Crystal & Symmetry & System & Functional & Remark & Result & measured \\
\hline
Al & Pm-3n & - & GGA-PBEsol & - & cell volume per atom 17 Å3/atom & Al (Fm-3m): volume 16.41 Å³/atom (diffraction) \\
Ru3Zr2Hf & P4/mmm, no. 123 & -4.5% [001] uniaxial strain & GGA-PBEsol & without LO-TO splitting & ω_max(Γ) 280 1/cm & - \\